Computed values

Crystal; Space group; System; expt.; Theory; Remark; Highest Γ-point phonon frequency [cm^-1]
WTaCSe2; P3m1, #156; -; -; rev-vdW-DF2; without LO-TO splitting; 636
AuNaRbSb; Ama2, #40; -; -; DFT-PBEsol; without LO-TO splitting; 185
PtSSe; P-3m1, #164; -; -; HSE06+D3(BJ); "doubtful: it relaxed to a cell whose proportions differ from the given one's by over 8%; without LO-TO splitting"; 350
MgTiO3 (magnesium titanium trioxide); Cmcm, #63; fixed MgSiO3 cell; unstrained MgTiO3 (R-3): highest zone-centre phonon = 714 cm⁻¹ (powder, 293 K, Raman spectroscopy); DFT-PBEsol; without LO-TO splitting; 873
MoTi2Zr; P4/mmm, #123; -; -; EAM (force field); "doubtful: it relaxed to a cell whose proportions differ from the given one's by over 8%; without LO-TO splitting"; 246
V5Ge; Cmmm, #65; fixed V5Sn cell; -; DFT-PBEsol; without LO-TO splitting; 272
Ni4PdCr; F-43m, #216; fixed WPdNi4 cell; -; PET-OMat-S (machine-learned potential); without LO-TO splitting; 421
SrCaAg2Ni2Si4; C222; -; -; DFT-r2SCAN; without LO-TO splitting; 359
ZrAg3F7; Cm, #8; -; -; DFT-PBEsol; without LO-TO splitting; 539
Cd2Au2YMg; P-3m1, #164; +1% equibiaxial strain in (0001); -; HSE12; without LO-TO splitting; 232
B19 IrW; Pmma, #51; -; -; PET-OMat-S (machine-learned potential); without LO-TO splitting; 177
CuAu5; P4/mmm, #123; -; -; MACE-MPA-0 (machine-learned potential); without LO-TO splitting; 179
MgZnO2; P-6m2; -; -; DFT-PBEsol; without LO-TO splitting; 507
ZnSr4; Pm-3m, #221; -; -; DFT-PBEsol; without LO-TO splitting; 156
Nb2PtAl3; P3m1; -; -; DFT-PBEsol; without LO-TO splitting; 351
MgMoO4 (magnesium molybdate); Cmcm, #63; -; -; DFT-r2SCAN; without LO-TO splitting; 966
HgMgO2; R-3m, #166; +1% uniaxial strain parallel to [1-100]; -; DFT-PBEsol; without LO-TO splitting; 664
In3GaAlP5; Cm; -; -; GFN1-xTB (tight binding); without LO-TO splitting; 413
Ga2Ag2STe3; P3m1, #156; -; -; r2SCAN+D3(BJ); without LO-TO splitting; 287
NiSrBr6; R-3m, #166; -; -; DFT-PBEsol; without LO-TO splitting; 260
Al4InAs4Sb; R3m, #160; -; -; PET-MAD-S 1.6+D3(BJ) (machine-learned potential); without LO-TO splitting; 386
β-TaNO; P21/c; +2% biaxial strain in the (001) plane, other dimensions held; unstrained TaNO (P21/c): highest zone-centre phonon = 835 cm⁻¹ (powder, Raman at ambient conditions); DFT-r2SCAN; without LO-TO splitting; 798
IF3 (iodine(III) fluoride); Cmc2_1, #36; pressure: 4 GPa; -; PET-MAD-S 1.6+D3(BJ) (machine-learned potential); "doubtful: this method may have relaxed the cell to another structure than the given one; without LO-TO splitting"; 587
SnPtYLi; F-43m, #216; -; -; PET-OMAD-S (machine-learned potential); without LO-TO splitting; 324
Pd2Ta; Cmcm, #63; -0.8% equibiaxial strain in (001); -; DFT-HSE06; without LO-TO splitting; 231
KCsPH; P3m1, #156; -; -; B1WC; without LO-TO splitting; 2161
Y2S3 (yttrium sesquisulfide); C2/m, #12; fixed Sc2S3 cell; -; PET-OMat-S (machine-learned potential); without LO-TO splitting; 378
PdK2S2; Immm, #71; -; -; DFT-r2SCAN; without LO-TO splitting; 321
Sn2Ag2Ba; I4/mmm, #139; -; -; DFT-PBEsol; without LO-TO splitting; 155
Nb3CuN; Pm-3m; -; -; DFT-PBEsol; without LO-TO splitting; 692
TaCu3S3Te; R3m, #160; strained +3.38% in shear between [0001] and [1-100]; -; DFT-r2SCAN; without LO-TO splitting; 417
Co4Ni; Immm; +2.4% biaxial strain in the (100) plane, other dimensions held; -; MEAM (force field); without LO-TO splitting; 289